Simulation summary

We ran MACE-MPA-0 (machine-learned potential) on SnSiGe2 in Pmm2 and found that its formation energy per atom is 0.08 eV atom⁻¹. When FeTeMoO6 in P21212 is calculated with r2SCAN (remark: not the ground state), the magnetic moment per atom is 0.44 Bohr magnetons per atom. When Bi2LaAlO6 in P4/mmm is calculated with SevenNet-0 (machine-learned potential) (remark: without LO-TO splitting), the highest-frequency Γ mode without LO–TO splitting is 753 1/cm. We ran PBEsol on Zr6CrAs2 in P-62m (at 20 GPa) and found that its V/N is 16.8 Å3/atom. When Nb3In in P4/mmm is calculated with r2SCAN (remark: doubtful), the mean Fermi speed is 3.260 10⁵ m/s. We ran revTPSS on TiRhCoTl in I-4m2 (using the TiRhCoCd cell parameters) and found that its magnetic moment per atom is 0.26 Bohr magnetons per atom. When trimanganese silicide (Mn3Si) in P63/mmc (parallel spins) is calculated with r2SCAN, the mean density of states in a window of roughly ±0.2 eV centred on E_F is 0.423 states/eV per atom, the DOS spin polarization near E_F is -2.76 % and the maximum local spin moment is 3.220 Bohr magnetons. In experiments on Mn3Si (DO3, Fm-3m), the ordered moment is 1.72 μB (for Mn, B site). We ran r2SCAN on Au3Sn in I4/mmm and found that its reflectance at 589 nm is 76.00 %, its n(589 nm) is 2.010, its optical constant k at λ = 589 nm is 4.943 and its optical constant k at λ = 193 nm is 1.842. When NaLiV2Se3S in C2/m is calculated with r2SCAN, the V/N is 17.3 Å3/atom. We ran MACE-MPA-0 (machine-learned potential) on CdMnS2 in Cm ((100)-plane biaxial strain: +1%) and found that its V/N is 24.6 Å3/atom. When MnRuP in P-62m is calculated with r2SCAN (remark: not the ground state), the density is 7.750 g/cm3, the mean nearest-neighbor separation is 2.428 angstrom, the lattice parameter along the a axis is 6.295 angstrom, the unit cell dimension c is 3.502 angstrom and the mean bond length between the Ru site and its 4 nearest neighbours is 2.380 angstrom. When it is measured, a = 6.257, c = 3.523 Å (hexagonal Fe2P-type, 300 K, synchrotron powder XRD). We ran HSE12s on CrAl12 in Im-3 and found that its mean density of states in a window of roughly ±0.4 eV centred on E_F is 0.309 states/eV per atom. When MgGa2Se2S2 in C2 is calculated with mTASK, the average electron effective mass is 0.27 m₀. When BaPbUCoO6 in P4/nmm is calculated with TM (remark: doubtful), the magnetic moment per atom is 0.26 Bohr magnetons per atom. When TiAu2 in P6/mmm is calculated with r2SCAN, the incompressibility is 165 GPa. When tetrapotassium cadmium hexachloride (K4CdCl6) in R-3c is calculated with HSE06, the calculated E_g (direct) is 5.558 eV.